Computed values

Task: estimate the DFT-PBE result for Ba6Al4(B6O13)(B6O14)(BO3)2 (P-1).
Answer: cell volume per atom 12.9 A^3/atom
In the lab, it shows a volume of 12.44 Å³/atom (290 K, diffraction).

Task: estimate the vdW-DF2 result for GdRh2Si2 (I4/mmm).
Answer: cell volume per atom 17.9 A^3/atom

Task: estimate the r²SCAN+D3 result for Ru3Sn7 (Im-3m).
Answer: cell volume per atom 20.4 A^3/atom
When it is measured, the volume is 20.46 Å³/atom (293 K, diffraction).

Task: estimate the r²SCAN+rVV10 result for GdPt (Pnma).
Answer: cell volume per atom 22.3 A^3/atom
When it is measured, the volume is 22.25 Å³/atom (diffraction).

Q: What does rVV10 give for zircon-type lutetium orthovanadate?
A: The cell volume per atom is 13.2 A^3/atom.
Experiment gives it a volume of 12.80 Å³/atom (298 K, diffraction).

Task: estimate the LAK result for Cr2(SO4)3 (R-3).
Answer: cell volume per atom 12.5 A^3/atom
As measured, it has a volume of 12.30 Å³/atom (diffraction).

Task: estimate the DFT-PBE result for dhcp La (P63/mmc).
Answer: cell volume per atom 37.1 A^3/atom
As measured, it has a volume of 37.42 Å³/atom (diffraction).

Q: What does BEEF-vdW give for cubic cesium calcium chloride?
A: The cell volume per atom is 33.7 A^3/atom.

Task: estimate the vdW-DF-cx result for α-lithium iridate.
Answer: cell volume per atom 9.1 A^3/atom

Task: estimate the HSEsol result for WOF4 (P-1) (remark: it relaxed far from the starting structure).
Answer: cell volume per atom 18.5 A^3/atom
When WOF4 (C2/m) is measured, the volume is 14.86 Å³/atom (diffraction).

Task: estimate the r²SCAN+D4 result for potassium hexaboride (Pm-3m).
Answer: cell volume per atom 10.6 A^3/atom

Q: What does revPBE give for cesium-I?
A: The cell volume per atom is 129.4 A^3/atom.
In the lab, it shows a volume of 111.66 Å³/atom (78 K, diffraction).

Q: What does PBE+D3 give for MnGeAs2 (I-42d)?
A: The cell volume per atom is 22.6 A^3/atom.

Q: What does HSE06+D3 give for covellite copper(II) sulfide (P63/mmc)?
A: The cell volume per atom is 16.4 A^3/atom.
Experiment gives it a volume of 17.01 Å³/atom (diffraction).

Q: What does vdW-DF2 give for CsGdHgSe3 (Cmcm)?
A: The cell volume per atom is 35.4 A^3/atom.
Experimentally, it has a volume of 31.44 Å³/atom (153 K, diffraction).

Task: estimate the r²SCAN0 result for Sr2(VO)3(SeO3)5 (Pnma).
Answer: cell volume per atom 14.3 A^3/atom
When it is measured, the volume is 14.57 Å³/atom (293 K, diffraction).

Q: What does r²SCAN+rVV10 give for copper iron sulfide (I-42d)?
A: The cell volume per atom is 17.8 A^3/atom.
In the lab, CuFeS2 (I-42d) shows a volume of 18.22 Å³/atom (diffraction).

Task: estimate the RPBE result for Ba2TiO4 (P21/c).
Answer: cell volume per atom 19.0 A^3/atom
In the lab, it shows a volume of 17.61 Å³/atom (diffraction).

Q: What does MS2 give for Bi3O4Cl (C2/c)?
A: The cell volume per atom is 18.7 A^3/atom.
Experimentally, it has a volume of 18.66 Å³/atom (293 K, diffraction).

Q: What does vdW-DF3-opt2 give for magnesium oxide?
A: The cell volume per atom is 9.4 A^3/atom.
In the lab, MgO (Fm-3m) shows a volume of 9.28 Å³/atom (77 K, diffraction).

Task: estimate the B3LYP result for Bi2I4O13 (P212121).
Answer: cell volume per atom 17.2 A^3/atom
Experiment gives it a volume of 15.62 Å³/atom (163 K, diffraction).

Q: What does HSEsol give for barium tetratitanate (Pmmn)?
A: The cell volume per atom is 12.1 A^3/atom.

Q: What does SCAN give for titanium(III) oxychloride (Pmmn)?
A: The cell volume per atom is 17.4 A^3/atom.
Measurements on it find a volume of 17.14 Å³/atom (diffraction).

Task: estimate the B3LYP result for inverse Heusler Fe2CoSi (F-43m).
Answer: cell volume per atom 11.9 A^3/atom

Q: What does BLYP give for wurtzite cadmium sulfide (P63mc)?
A: The cell volume per atom is 27.5 A^3/atom.
Measurements on CdS (P63mc) find a volume of 25.12 Å³/atom (diffraction).

Q: What does r²SCANh give for Na2In2GeSe6 (Cc)?
A: The cell volume per atom is 29.2 A^3/atom.
Experimentally, it has a volume of 28.33 Å³/atom (293 K, diffraction).

Task: estimate the HSE06+D3 result for HfPtSn (F-43m).
Answer: cell volume per atom 20.4 A^3/atom
Experimentally, HfPtSn (F-43m) has a volume of 20.94 Å³/atom (diffraction).

Q: What does r²SCAN+rVV10 give for Na2MoO4 (Fd-3m)?
A: The cell volume per atom is 13.1 A^3/atom.
Experiment gives it a volume of 13.50 Å³/atom (298 K, diffraction).

Q: What does DFT-r2SCAN give for chalcopyrite copper gallium diselenide?
A: The cell volume per atom is 21.8 A^3/atom.
When it is measured, the volume is 21.76 Å³/atom (293 K, diffraction).

Task: estimate the optB88-vdW result for Pd2Ga (Pnma).
Answer: cell volume per atom 15.1 A^3/atom
In experiments on it, the volume is 14.43 Å³/atom (295 K, diffraction).

Task: estimate the optB86b-vdW result for B11 TiAu.
Answer: cell volume per atom 16.7 A^3/atom
As measured, TiAu (Pm-3m) has a volume of 17.23 Å³/atom (diffraction).

Task: estimate the optB86b-vdW result for indium(III) telluride (Imm2).
Answer: cell volume per atom 36.0 A^3/atom
Experimentally, In2Te3 (F-43m) has a volume of 35.18 Å³/atom (diffraction).